{"formula": "Na2PtH4", "sg": "I4/mmm", "xc": "HSE", "volume per atom [Å³ per atom]": 13.2, "experimental value": "volume = 13.49 Å³/atom (diffraction)"}
{"formula": "Ba1 Mg2 P2", "sg": "P3̄m1", "xc": "diffusion Monte Carlo on cohesion (with LDA's fixed nodes, against r²SCAN+rVV10)", "diffusion Monte Carlo correction to the cohesive energy [eV per atom]": -0.24}